Ba₂ZrTiO₆ [#123], (001) biaxial strain, ε∥ = +2%, ε⊥ = 0 by PBE -> energy relative to the unstrained cell 12.18 meV/atom, mean in-plane stress, positive in tension 6.721 GPa
α-MgCl2 [R-3m], +2% biaxial strain in the (0001) plane by GW (G0W0 from PBE) -> calculated band gap 7.85 eV [expt.: unstrained MgCl2 (R-3m): band gap 7.5 eV (estimated from Cl K X-ray emission and absorption spectra)]
ZrSiO₄ [#14] by rigid-ion Morse (force field) -> volume 10.5 Å³ per atom [expt.: ZrSiO4 (I41/amd): volume 10.94 Å³/atom (diffraction)]
SnOS [#129], at the lattice parameters of MoOS by optB88-vdW -> density of states within about 0.2 eV of the Fermi level 0.416 states/eV per atom
LuYOsZn [#216] by PET-MAD-S 1.6 (machine-learned potential) -> shear modulus (Hill average) 35.63 GPa, Young's modulus (Hill average) 95.22 GPa, elastic constant C11 131.4 GPa, elastic constant C12 79.54 GPa, elastic constant C44 44.11 GPa, Poisson's ratio (Hill average) 0.336
Al4As3Sb [R3m] by GFN1-xTB (tight binding) -> lowest optical phonon at the zone centre (negative if imaginary) -26.00 cm⁻¹
Ge₉Si [#119], [100], [001] shear strain component = +0.75% by PBE+D3(BJ) (remark: without LO-TO splitting) -> top optical phonon 386 cm⁻¹
ZrHf₃Si₈ [#21] by SevenNet-l3i5 (machine-learned potential) -> lowest optical phonon at the zone centre (negative if imaginary) 78.61 cm⁻¹
Li₂TaNbO₆ [#146] by revPBE (remark: doubtful) -> mean electron mass 3.15 electron masses
Sr₂HfSnO₆ [#87] by r2SCAN (remark: doubtful: it includes the strain energy of another functional's geometry) -> energy of formation -3.07 eV per atom
InPO₃ [#160] by HSE06@PBE -> calculated band gap 1.96 eV
TaSi [P63/mmc], at 1.5 GPa by LDA -> change in volume -1.098 %
WMo₃S₆Se₂ [#25], [100], [001] shear strain component = +2.4% by PBE+D3(BJ) -> energy relative to the unstrained cell 2.781 meV/atom, shear stress 2.069 GPa
LiMg [#123], at the lattice parameters of LiBi by PET-OMAD-S (machine-learned potential) -> elastic constant C11 32.18 GPa, elastic constant C12 3.49 GPa, elastic constant C13 13.48 GPa, elastic constant C33 8.62 GPa, elastic constant C44 22.42 GPa
Si₂GeSn [#156], under uniaxial strain of -2.25% in the [11̄00] direction, other dimensions fixed by r2SCAN -> density of states within about 0.2 eV of the Fermi level 0.071 states/eV per atom, energy relative to the unstrained cell 5.285 meV/atom, uniaxial stress, positive in tension -3.077 GPa
Sn₄S₇Se [#8], biaxially strained by -3% in the (100) plane by PBEsol+D3(BJ) -> calculated band gap 0.81 eV
In₂PSb [#160] by PET-OMat-S (machine-learned potential) -> shear modulus (Hill average) 20.67 GPa, Young's modulus (Hill average) 53.48 GPa, elastic constant C11 72.72 GPa, elastic constant C12 28.61 GPa, elastic constant C13 25.80 GPa, elastic constant C33 83.14 GPa
TiSiC2 [P3m1] by PBEsol -> bulk modulus 192 GPa
MnFe₂Ni₃ [#51], +1.5% [001] uniaxial strain by PBE -> volume 11.4 Å³ per atom
W₃VS₈ [#25] by LDA (remark: doubtful: it includes the strain energy of another functional's geometry) -> energy of formation -1.04 eV per atom
GeSi₇ [#38], at a pressure of 4.5 GPa by PBEsol -> lowest optical phonon at the zone centre (negative if imaginary) 76.24 cm⁻¹
ceria (CeO2) [Fm-3m] by PBE -> lowest optical phonon at the zone centre (negative if imaginary) 260.4 cm⁻¹
PtS₂, atomically thin sheet by PBEsol -> calculated smallest direct gap 1.889 eV
AuCuSn₈ [#21], -1% [010] uniaxial strain by PBE+D3(BJ) -> volume 24.9 Å³ per atom
W₂Mo₂S₇Se [#6], biaxially strained by -2.4% in the (001) plane by GFN1-xTB (tight binding) (remark: doubtful: it relaxed to a cell whose proportions differ from the given one's by over 8%) -> mean electron mass 0.98 electron masses
Sn₂Ge₃Se₃Te₂ [#160], -1.2% [010] uniaxial strain by PBEsol -> volume 25.3 Å³ per atom
ZrSnS₃Se [#156], at a pressure of 4.5 GPa by PBE+D3(BJ) -> change in volume -9.014 %
Ta3Al3C5 [P63/mmc], at 20 GPa by PBEsol -> volume 10.3 Å³ per atom
Ti2TaNbSi2Ge2 [Pmm2], +2% biaxial strain in the (010) plane by PBE -> lattice constant a 3.692 Å, lattice constant b 4.579 Å, lattice constant c 7.728 Å, density 7.258 g/cm³, mean distance to the nearest neighbour 2.631 Å, shortest distance from Ti to its first shell of neighbours 2.588 Å
zinc blende HgSe [#216], biaxially strained by +2.4% in the (111) plane by LDA -> lowest optical phonon at the zone centre (negative if imaginary) 126.6 cm⁻¹
CoNiGeSi [#26] by MS2 -> density of states within about 0.2 eV of the Fermi level 0.298 states/eV per atom
VSnS2Se2 [P3m1] by LDA (remark: doubtful: it includes the strain energy of another functional's geometry) -> energy of formation -0.54 eV per atom